Calculated properties

## rhombohedral PuPt<sub>5</sub> (No. 160)
DFT (PBEsol) results
D(E) averaged from about 0.4 eV below to about 0.4 eV above E<sub>F</sub>: 1.684 states/eV per atom
largest on-site spin moment: 4.502 Bohr magnetons

## trigonal Fe<sub>9</sub>Al<sub>2</sub>In (No. 164)
DFT (PBEsol) results
D(E) averaged from about 0.4 eV below to about 0.4 eV above E<sub>F</sub>: 0.701 states/eV per atom
spin polarization around the Fermi energy: -30.77 %
Hill shear modulus: 58.58 GPa
Hill-averaged Young's modulus: 158.6 GPa
elastic stiffness coefficient c<sub>11</sub>: 320.3 GPa
elastic stiffness coefficient c<sub>12</sub>: 131.4 GPa

## RhPdIn2 (P4/mmm), P4/mmm order with 33% unlike pairs
hybrid DFT (HSE06) results
remark: doubtful
D(E) averaged from about 0.4 eV below to about 0.4 eV above E<sub>F</sub>: 0.341 states/eV per atom

## orthorhombic Al<sub>3</sub>Ga<sub>4</sub>N<sub>4</sub>As<sub>3</sub> (No. 44), in the unit cell of Al<sub>3</sub>Ga<sub>4</sub>N<sub>4</sub>P<sub>3</sub>
DFT (r2SCAN) results
D(E) averaged from about 0.4 eV below to about 0.4 eV above E<sub>F</sub>: 0.083 states/eV per atom

## MgZrPd2 (Cmmm)
r2SCAN-L results
D(E) averaged from about 0.4 eV below to about 0.4 eV above E<sub>F</sub>: 0.642 states/eV per atom

## tetragonal Sc<sub>5</sub>MnPd<sub>4</sub> (No. 123), alternating spin-up and spin-down (001) planes
hybrid DFT (HSE06) results
D(E) averaged from about 0.4 eV below to about 0.4 eV above E<sub>F</sub>: 0.538 states/eV per atom

## tetragonal V<sub>3</sub>Se (No. 121), +4.5% axial strain in the [001] direction
HISS results
D(E) averaged from about 0.4 eV below to about 0.4 eV above E<sub>F</sub>: 0.452 states/eV per atom

## orthorhombic WCrNi<sub>6</sub> (No. 25), +1% axial strain in the [010] direction
DFT (PBEsol) results
D(E) averaged from about 0.4 eV below to about 0.4 eV above E<sub>F</sub>: 0.956 states/eV per atom
largest on-site spin moment: 1.428 Bohr magnetons
strain energy E<sub>s</sub>: 1.156 meV atom⁻¹
uniaxial stress (+ tensile, − compressive): 3.157 GPa

## tetragonal ZrCo<sub>2</sub>Al (No. 123), ordered, space group P4/mmm, 67% unlike pairs
hybrid DFT (HSE06) results
D(E) averaged from about 0.4 eV below to about 0.4 eV above E<sub>F</sub>: 0.241 states/eV per atom
spin polarization around the Fermi energy: 55.34 %
largest on-site spin moment: 1.140 Bohr magnetons

## Mn4CoNi15 (P4/mmm)
DFT (PBEsol) results
D(E) averaged from about 0.4 eV below to about 0.4 eV above E<sub>F</sub>: 1.124 states/eV per atom
spin polarization around the Fermi energy: -12.05 %
largest on-site spin moment: 3.088 Bohr magnetons

## Rh3Ni3Ru2Al8 (P4/mmm), P4/mmm order with 83% unlike pairs
MN15-L results
D(E) averaged from about 0.4 eV below to about 0.4 eV above E<sub>F</sub>: 0.348 states/eV per atom

## orthorhombic Nb<sub>3</sub>MoAl<sub>4</sub> (No. 42)
DFT (PBEsol) results
D(E) averaged from about 0.4 eV below to about 0.4 eV above E<sub>F</sub>: 0.698 states/eV per atom

## rhombohedral PbTa<sub>6</sub>C<sub>3</sub>Ge<sub>4</sub> (No. 160)
DFT-LDA results
D(E) averaged from about 0.4 eV below to about 0.4 eV above E<sub>F</sub>: 0.715 states/eV per atom

## orthorhombic Y<sub>3</sub>Li<sub>4</sub>Ge<sub>4</sub> (No. 71), in the unit cell of Y<sub>3</sub>Cu<sub>4</sub>Ge<sub>4</sub>
vdW-DF2 results
D(E) averaged from about 0.4 eV below to about 0.4 eV above E<sub>F</sub>: 0.242 states/eV per atom

## orthorhombic Sr<sub>4</sub>In<sub>2</sub>Au<sub>6</sub>Sn<sub>3</sub>Ge<sub>5</sub> (No. 42)
DFT (r2SCAN) results
D(E) averaged from about 0.4 eV below to about 0.4 eV above E<sub>F</sub>: 0.270 states/eV per atom

## orthorhombic Pt<sub>3</sub>MoSe<sub>6</sub>Te<sub>2</sub> (No. 25)
rev-vdW-DF2 results
D(E) averaged from about 0.4 eV below to about 0.4 eV above E<sub>F</sub>: 0.618 states/eV per atom

## tetragonal RuNi<sub>12</sub>Ga<sub>3</sub> (No. 123)
MS-PBEl results
D(E) averaged from about 0.4 eV below to about 0.4 eV above E<sub>F</sub>: 0.750 states/eV per atom
spin polarization around the Fermi energy: -27.97 %
largest on-site spin moment: 1.393 Bohr magnetons

## tetragonal Sr<sub>4</sub>Ir<sub>4</sub>Ga<sub>2</sub>SnGe (No. 107)
DFT-LDA results
D(E) averaged from about 0.4 eV below to about 0.4 eV above E<sub>F</sub>: 0.501 states/eV per atom

## trigonal Mo<sub>2</sub>Sn<sub>3</sub>S<sub>6</sub>Se<sub>4</sub> (No. 156)
r2SCAN+rVV10 results
remark: doubtful: the average over energy may be far from the value at the Fermi level itself, and can even change the other way
D(E) averaged from about 0.4 eV below to about 0.4 eV above E<sub>F</sub>: 0.287 states/eV per atom

## Sn6Ge7Pb3 (Pm), at 2 GPa
r2SCAN+rVV10 results
D(E) averaged from about 0.4 eV below to about 0.4 eV above E<sub>F</sub>: 0.179 states/eV per atom

## monoclinic Ir<sub>3</sub>Rh<sub>3</sub>Pt<sub>2</sub>Al<sub>8</sub> (No. 12)
MS1 results
D(E) averaged from about 0.4 eV below to about 0.4 eV above E<sub>F</sub>: 0.263 states/eV per atom

## monoclinic ScBi<sub>3</sub>Ru<sub>2</sub>O<sub>9</sub> (No. 12), under an applied pressure of 20 GPa
SCAN+rVV10 results
D(E) averaged from about 0.4 eV below to about 0.4 eV above E<sub>F</sub>: 0.264 states/eV per atom
spin polarization around the Fermi energy: -68.22 %
largest on-site spin moment: 0.853 Bohr magnetons

## monoclinic W<sub>3</sub>MoGe<sub>2</sub>Si<sub>6</sub> (No. 6), +2% axial strain in the [010] direction
DFT-LDA results
D(E) averaged from about 0.4 eV below to about 0.4 eV above E<sub>F</sub>: 0.164 states/eV per atom

## Ga7AlTe8 (P3m1), on the lattice of Ga7AlSe8
DFT-LDA results
D(E) averaged from about 0.4 eV below to about 0.4 eV above E<sub>F</sub>: 0.060 states/eV per atom

## orthorhombic Fe<sub>8</sub>Au (No. 71), FM
HSE03 results
D(E) averaged from about 0.4 eV below to about 0.4 eV above E<sub>F</sub>: 0.446 states/eV per atom
spin polarization around the Fermi energy: -52.47 %
largest on-site spin moment: 3.092 Bohr magnetons

## BaSnCuSe3 (P21/m)
DFT (PBEsol) results
D(E) averaged from about 0.4 eV below to about 0.4 eV above E<sub>F</sub>: 0.439 states/eV per atom

## orthorhombic Fe<sub>5</sub>Ni<sub>4</sub>Si<sub>3</sub> (No. 44), ordered, space group Imm2, 67% unlike pairs
hybrid DFT (HSE06) results
D(E) averaged from about 0.4 eV below to about 0.4 eV above E<sub>F</sub>: 0.276 states/eV per atom
spin polarization around the Fermi energy: -9.27 %
largest on-site spin moment: 3.288 Bohr magnetons

## trigonal ZrTaCSn (No. 156), ordered, space group P3m1, 33% unlike pairs
BLYP results
D(E) averaged from about 0.4 eV below to about 0.4 eV above E<sub>F</sub>: 0.497 states/eV per atom

## UPd2Si2 (I4/mmm)
r2SCAN-L results
D(E) averaged from about 0.4 eV below to about 0.4 eV above E<sub>F</sub>: 0.964 states/eV per atom
largest on-site spin moment: 2.348 Bohr magnetons
lab value: ordered moment 1.96 μB (powder, for U, 4.2 K, neutron diffraction)

## cubic PtBiS (No. 198)
DFT (PBEsol) results
D(E) averaged from about 0.4 eV below to about 0.4 eV above E<sub>F</sub>: 0.445 states/eV per atom
Hill shear modulus: 37.15 GPa
Hill-averaged Young's modulus: 100.4 GPa
elastic stiffness coefficient c<sub>11</sub>: 173.8 GPa
elastic stiffness coefficient c<sub>12</sub>: 81.84 GPa
elastic stiffness coefficient c<sub>44</sub>: 32.20 GPa

## cubic MnPdNi<sub>4</sub> (No. 216), ↑↑↓↓
hybrid DFT (HSE06) results
D(E) averaged from about 0.4 eV below to about 0.4 eV above E<sub>F</sub>: 0.351 states/eV per atom
largest on-site spin moment: 4.277 Bohr magnetons

## YbFeO<sub>3</sub> orthoferrite
BEEF-vdW results
remark: 4f moments left out
D(E) averaged from about 0.4 eV below to about 0.4 eV above E<sub>F</sub>: 0.613 states/eV per atom
spin polarization around the Fermi energy: -57.56 %
largest on-site spin moment: 2.368 Bohr magnetons